Simulation summary

With DFT (PBEsol), we obtain for HLi [Fm-3m] (P = 20 GPa) a V/N of 5.7 Å³ per atom. In experiments on HLi (Fm-3m) at ambient pressure, the volume is 8.45 Å³/atom (diffraction).
Calculations on zinc-blende AlSb (+3.6% shear, axes [001] and [110]) with DFT (PBE) yield an orientationally averaged effective hole mass (harmonic average) of 0.167 mₑ, an E_strain of 4.446 meV atom⁻¹ and a shearing stress (τ) of 1.308 GPa. When unstrained AlSb (F-43m) is measured, the hole mass is 0.4 m_e.